LDA gives the (001) surface of TaIr2 [Pnma] an electron work function of 4.35 eV.
r²SCAN predicts that tetragonal Sr19O18(O2)2 [No. 123] (remark: the magnetic order is undecided) has a max. atomic moment of 0.29 μ_B, a magnetisation μ_0M of 0.03 T and an energy of the lowest non-ferromagnetic order relative to the ferromagnetic state of 0.0 meV per magnetic atom.
r2SCAN+rVV10 predicts that Ba2CuScO3Te [P4/nmm] has a net magnetic moment μ of 0.00 Bohr magnetons per atom.
r2SCAN+rVV10 gives a neutral Te vacancy defect in orthorhombic Sr10Sb2Te7 [No. 63] (Te-rich) a formation energy of 4.55 eV.
r²SCAN predicts that orthorhombic Cu2AsSe3(010) [No. 43] has an electron work function of 5.39 eV.
HSE06+D3 gives tetragonal InSn3 [No. 122] a calculated band gap of 0.00 eV.
HSE06 gives MgBe10C4N2 [R-3m] a calculated minimum direct energy gap of 4.29 eV.
HSE06 gives LiBe2InTe4 [Pc] a calculated band gap of 2.04 eV.
r²SCAN gives orthorhombic ZnPtO2 [No. 47] a ΔH_f of -0.81 eV per atom.
HSE06 predicts that GaO [Pnnm] has a net magnetic moment μ of 0.00 Bohr magnetons per atom.
HSE06 gives orthorhombic Bi12ZnGa11O48 [No. 65] (remark: the magnetic order is undecided) a max. atomic moment of 0.18 μ_B and a magnetisation μ_0M of 0.01 T.
r²SCAN gives AlHf2SbN2 [P63/mmc] a modulus of rigidity of 87 GPa and a Young's modulus E of 226 GPa.
HSE06 predicts that monoclinic LiBaAl3N4 [No. 8] has a calculated band gap of 3.14 eV.
HSE06 predicts that NaNb3O8 [Pmmn] has a calculated minimum direct energy gap of 4.39 eV and a mass density of 4.17 g/cm³.
r²SCAN predicts that Na3NbO4 [P4122] has a V/N of 12.0 A^3/atom. When Na3NbO4 (C2/m) is measured, the volume is 12.25 Å³/atom (300 K, diffraction).
NEVPT2 gives cubic Ra2ZnTeO6 [No. 225] an E(³T_2) of Ni²⁺ of 0.65 eV, a Ni²⁺ ³A_2 → ³T_1(F) transition energy of 1.13 eV and an E(³T_1(P)) of Ni²⁺ of 2.87 eV.